Computed values

## Cu3Au-type PdAu3
PET-OMat-S (machine-learned potential) results
volume: 17.2 Å3/atom

## Tl2SnTe3 (C2/m, No. 12), (001)-plane biaxial strain: -1.2%
DFT-LDA results
elastic strain energy: 1.502 meV atom⁻¹
average in-plane normal stress (+ tensile, − compressive): -0.588 GPa

## AuZn2Ga2 (Ccc2, No. 37)
GGA-PBE results
volume: 18.2 Å3/atom

## TiSi3O8 (R-3m, No. 166), (11-20) in-plane biaxial strain of -2.25%, no out-of-plane cell relaxation
DFT-LDA results
effective mass of electrons: 2.83 m₀

## anatase (TiO2)
PBE+U results
remark: doubtful: it includes the strain energy of another functional's geometry
total energy with respect to the P6422 structure: -69.87 meV atom⁻¹

## Mo2TiVO8 (Pmmm, No. 47)
PET-OMat-S (machine-learned potential) results
remark: doubtful: it relaxed to a cell whose proportions differ from the given one's by over 8%
lowest Γ-point phonon frequency excluding acoustic modes (imaginary reported as negative): -133.0 1/cm

## HfTiCN (R3m, No. 160)
revPBE results
remark: doubtful: it includes the strain energy of another functional's geometry
E_f: -1.36 eV/atom

## ordered Na0.25Rb0.75H (Pmmm, No. 47), ε_[010] = -1%, uniaxial
GGA-PBE results
lattice parameter a: 4.021 Å
b-axis lattice constant: 5.780 Å
c-axis lattice parameter: 8.249 Å
ρ_calc: 2.455 g/cc
average nearest-neighbor distance: 2.780 Å
shortest Rb nearest-neighbour distance: 2.810 Å

## rock-salt GeSe (Fm-3m, No. 225)
GGA-PBE results
volume: 22.7 Å3/atom
measured: GeSe (Pnma): volume 22.91 Å³/atom (diffraction)

## InAlO3, 2D slab, same cell size and shape as GaAlO3
GGA-PBE results
remark: doubtful
CBM depth below vacuum: 7.69 eV

## GaAlNP (R3m, No. 160), at a pressure of 2.5 GPa
PET-MAD-S 1.6 (machine-learned potential) results
lowest Γ-point phonon frequency excluding acoustic modes (imaginary reported as negative): 121.6 1/cm

## ordered In0.75Ga0.25P (R3m, No. 160), ε_[0001] = -1.5%, uniaxial
MACE-MPA-0 (machine-learned potential) results
volume: 25.1 Å3/atom

## ordered Zr0.5Ti0.5SSe, 2D slab, in-plane uniaxial ε = +2%, ⊥ shortest lattice translation, other dimensions kept constant
GGA-PBEsol results
elastic strain energy: 3.269 meV atom⁻¹
in-plane uniaxial stress (+ tensile, − compressive): 1.429 N/m

## PbSiGe2 (Cm, No. 8)
GGA-PBE results
E_f: 0.22 eV/atom

## AlB5N5P (Amm2, No. 38)
PBE+D3 results
m_h* (harmonic average over directions): 0.434 m₀

## HfSiC2 (R3m, No. 160)
PET-MAD-S 1.6 (machine-learned potential) results
remark: doubtful: the cell is unstable against strain in DFT
bulk elastic modulus: 159 GPa

## ScTaO4 (P2/c, No. 13), same cell size and shape as YTaO4
GGA-PBE results
calculated E_g: 3.55 eV

## ordered InGa0.5Al0.5Se3 (R3, No. 146)
SevenNet-l3i5 (machine-learned potential) results
remark: without LO-TO splitting
highest-frequency Γ mode without LO–TO splitting: 238 1/cm

## C15 ScAl2 (Fd-3m, No. 227), (001) in-plane biaxial strain of +4.5%, no out-of-plane cell relaxation
PET-OMat-S (machine-learned potential) results
lowest Γ-point phonon frequency excluding acoustic modes (imaginary reported as negative): 136.5 1/cm

## ScGaO3 (R3c, No. 161), under uniaxial strain of -3% in the [0001] direction, other dimensions fixed
GGA-PBE results
effective mass of electrons: 0.54 m₀

## VTaO4 (I4_1md, No. 109)
GGA-PBEsol results
average DOS within approximately ±0.4 eV of the Fermi level: 0.353 states/eV per atom
spin polarisation in the vicinity of the Fermi level: 92.46 %
largest local spin magnetic moment μ_spin: 1.734 Bohr magnetons

## ReAuZn2 (P4/mmm, No. 123)
GGA-PBEsol results
ρ_calc: 14.60 g/cc
average nearest-neighbor distance: 2.697 Å
lattice parameter a: 2.697 Å
c-axis lattice parameter: 8.040 Å
⟨d⟩ from the Re site to its 12 NNs: 2.720 Å

## Nd3Fe2CoAl6 (R-3m)
GGA-PBE results
E_f: -0.34 eV/atom

## La3Co2 (R-3)
DFT-LDA results
remark: doubtful: it includes the strain energy of another functional's geometry
E_f: -0.04 eV/atom